Q: What does DFT (r2SCAN) give for the scandium indium fluoride ScInF6 in No. 148?
A: The volume per atom is 15.3 A^3/atom.

Q: What does r2SCAN+rVV10 give for Be<sub>2</sub>Si<sub>2</sub>Bi<sub>3</sub>P in C2?
A: The volume per atom is 23.9 A^3/atom.

Task: estimate the r2SCAN+rVV10 result for LiRhPb<sub>4</sub> in I4/mcm.
Answer: volume per atom 23.4 A^3/atom

Task: estimate the hybrid DFT (HSE06) result for Ca2InSbN4 in Pmn21.
Answer: volume per atom 16.5 A^3/atom

Q: What does r2SCAN+rVV10 give for Ti<sub>2</sub>Bi in I4/mmm?
A: The volume per atom is 20.4 A^3/atom.

Task: estimate the DFT (r2SCAN) result for SrTa<sub>2</sub>Os<sub>2</sub> in I4/mmm.
Answer: volume per atom 21.2 A^3/atom

Task: estimate the DFT (r2SCAN) result for andalusite-type Al<sub>2</sub>GeO<sub>5</sub>.
Answer: volume per atom 11.3 A^3/atom

Task: estimate the r2SCAN+rVV10 result for zinc-blende indium phosphide.
Answer: volume per atom 25.5 A^3/atom
As measured, it has a volume of 25.27 Å³/atom (diffraction).

Task: estimate the HSE06+D3 result for GaS (gallium(II) sulfide) in R-3m.
Answer: volume per atom 20.9 A^3/atom
In experiments on GaS (P63/mmc), the volume is 21.57 Å³/atom (diffraction).

Task: estimate the DFT (r2SCAN) result for ScTi<sub>5</sub>N<sub>4</sub> in C2/m.
Answer: volume per atom 11.7 A^3/atom

Q: What does DFT (r2SCAN) give for AgCu<sub>4</sub>Sm in F-43m?
A: The volume per atom is 15.2 A^3/atom.

Task: estimate the DFT (r2SCAN) result for FeZn in P4/mmm.
Answer: volume per atom 12.5 A^3/atom

Task: estimate the optB86b-vdW result for Ti<sub>2</sub>PTe<sub>2</sub> in R-3m.
Answer: volume per atom 21.7 A^3/atom

Q: What does r2SCAN+rVV10 give for trigonal zirconium molybdate in P-31c?
A: The volume per atom is 15.3 A^3/atom.
As measured, ZrMo2O8 (C2/c) has a volume of 13.00 Å³/atom (diffraction).

Q: What does r2SCAN+rVV10 give for Ag<sub>2</sub>HgGeSe<sub>3</sub>S in Cm?
A: The volume per atom is 24.9 A^3/atom.

Task: estimate the DFT (r2SCAN) result for MoOF<sub>3</sub> (molybdenum oxytrifluoride) in Cmcm.
Answer: volume per atom 12.8 A^3/atom

Q: What does DFT (r2SCAN) give for SrGe(BO<sub>3</sub>)<sub>2</sub> in R-3?
A: The volume per atom is 10.8 A^3/atom.

Q: What does rev-vdW-DF2 give for 3R-calcium disilicide?
A: The volume per atom is 22.2 A^3/atom.
As measured, CaSi2 (P-3m1) has a volume of 22.25 Å³/atom (diffraction).

Task: estimate the r2SCAN+rVV10 result for CsPbPS<sub>4</sub> in Pnma.
Answer: volume per atom 27.6 A^3/atom
Experimentally, CsPbPS4 (Pnma) has a volume of 28.09 Å³/atom (293 K, diffraction).

Task: estimate the r2SCAN+rVV10 result for AgMgF<sub>3</sub> in R-3c.
Answer: volume per atom 11.7 A^3/atom

Q: What does r2SCAN+rVV10 give for Mg3Ga2Se6 in R3?
A: The volume per atom is 26.1 A^3/atom.

Task: estimate the r2SCAN+rVV10 result for TlBi<sub>25</sub>O<sub>39</sub> in P1.
Answer: volume per atom 16.3 A^3/atom

Q: What does DFT (r2SCAN) give for Ti<sub>4</sub>GaN<sub>2</sub> in P6<sub>3</sub>/mmc?
A: The volume per atom is 12.7 A^3/atom.

Task: estimate the r2SCAN+D4 result for ScAsS3 in P21/m.
Answer: volume per atom 21.6 A^3/atom

Q: What does DFT (r2SCAN) give for PrThPd<sub>6</sub> in Fm-3m?
A: The volume per atom is 18.3 A^3/atom.

Task: estimate the r2SCAN+rVV10 result for Sc<sub>4</sub>In<sub>2</sub>O<sub>9</sub> in P-3c1.
Answer: volume per atom 12.0 A^3/atom

Q: What does r2SCAN+U give for Cu<sub>2</sub>MgSiS<sub>4</sub> in Pmn2<sub>1</sub>?
A: The volume per atom is 18.8 A^3/atom.
In experiments on it, the volume is 18.83 Å³/atom (293 K, diffraction).

Task: estimate the DFT (r2SCAN) result for Ca3Pt3Al in Cmcm.
Answer: volume per atom 21.9 A^3/atom

Task: estimate the DFT (r2SCAN) result for Y<sub>3</sub>Zr<sub>2</sub>Sb<sub>3</sub> in P4/mmm.
Answer: volume per atom 26.8 A^3/atom

Q: What does DFT (r2SCAN) give for CsAu<sub>3</sub>Pb<sub>4</sub> in P4/mmm?
A: The volume per atom is 29.5 A^3/atom.

Q: What does DFT (r2SCAN) give for BaY2O4 in Pnma?
A: The volume per atom is 15.6 A^3/atom.

Q: What does DFT (r2SCAN) give for Sr<sub>4</sub>Cu<sub>3</sub>Mn<sub>2</sub>O<sub>4</sub>Se<sub>4</sub> in Ibam?
A: The volume per atom is 17.3 A^3/atom.